gamma-cuprous bromide | PBE | calculated band gap 0.41 eV [measured: band gap = 3.08 eV]
Rb (Im-3m), +1.6% biaxial strain in the (111) plane | PBEsol | calculated band gap 0.00 eV [measured: unstrained Rb (Im-3m): band gap = 0 eV (a metal, no gap)]
Pb2CdS3 (P-3m1) | HSE06 | calculated band gap 1.22 eV
ScInYN3 (P3m1) | GW (G₀W₀@PBE) | calculated band gap 1.97 eV
rock-salt lithium chloride, +3% equibiaxial strain in (110), other strain components zero | GW (G₀W₀@PBE) | calculated band gap 8.56 eV [measured: unstrained LiCl (Fm-3m): band gap = 9.4 eV]
zinc-blende CdS (F-43m) | PBE | calculated band gap 1.03 eV [measured: band gap = 2.4 eV (sphalerite)]
w-aluminum nitride, [11-20] axis strained uniaxially by +1.5% | GW (G₀W₀@PBE) | calculated band gap 5.65 eV [measured: unstrained AlN (adamantine, P63mc): band gap = 6.2 eV (300 K)]
sodium hydride (Fm-3m) | HSE06 | calculated band gap 4.87 eV
Ni3In2S2 (R-3m) | HSE06 | calculated band gap 0.00 eV
BaAgTeF (P4/nmm) | LDA | calculated band gap 1.53 eV
rock-salt zirconium mononitride, (001)-plane biaxial strain: +2.4% | LDA+SOC | calculated band gap 0.00 eV [measured: unstrained ZrN (NaCl type, Fm-3m): band gap = 0 eV (a metal, no gap)]
B2NAs (P-4m2), pressurized to 3 GPa | B3LYP | calculated band gap 1.55 eV